Calculated properties

Q: What does SevenNet-l3i5 (machine-learned potential) give for CaIr$_2$O$_6$Sr in Amm2?
A: The cell volume per atom is 12.2 Å³ per atom.

Task: estimate the Stillinger-Weber (force field) result for hexagonal cadmium telluride in P6$_3$mc.
Answer: cell volume per atom 34.0 Å³ per atom
Experiment gives CdTe (F-43m) a volume of 34.01 Å³/atom (diffraction).

Q: What does PBE+D3(BJ) give for SnPtSe4 in P2/m?
A: The cell volume per atom is 22.4 Å³ per atom.

Task: estimate the PET-OMat-S (machine-learned potential) result for Ge$_9$Si$_2$Sn in Cm.
Answer: cell volume per atom 24.1 Å³ per atom